First-principles data

indium(II) sulfide (Pnnm), biaxially strained by +1.2% in the (100) plane by LDA → calculated energy gap 1.2 eV; vs lab value: unstrained InS (Pnnm): band gap = 1.9 eV (single crystal, 300 K, optical measurements)
ordered In0.5Ga0.5P (P3m1), -1% strain applied along the [0001] axis by PBE → calculated energy gap 0.7 eV; vs lab value: unstrained In0.5Ga0.5P (alloy, F-43m): band gap = 1.9 eV (298 K, direct, random alloy (disordered Ga/In))
NaFeF3 (Cmcm), spins ferromagnetic by PBE0 → calculated energy gap 4.2 eV
rock-salt caesium fluoride, at 2 GPa by AM05 → calculated energy gap 5.7 eV; vs lab value: CsF (Fm-3m) at ambient pressure: band gap = 9.9 eV
Al1 As2 Ga4 P3 (Cm) by PBEsol → calculated energy gap 1.3 eV
Bi1 Sn1 (Fm-3m) by vdW-DF-C09 → calculated energy gap 0.0 eV
Au4 Be1 O6 (R-3m), lattice fixed to that of BeCu4O6 by optB88-vdW → calculated energy gap 0.0 eV
InGaAl2As2Sb2 (Pm), -2.4% biaxial strain in the (001) plane by PBE → calculated energy gap 0.0 eV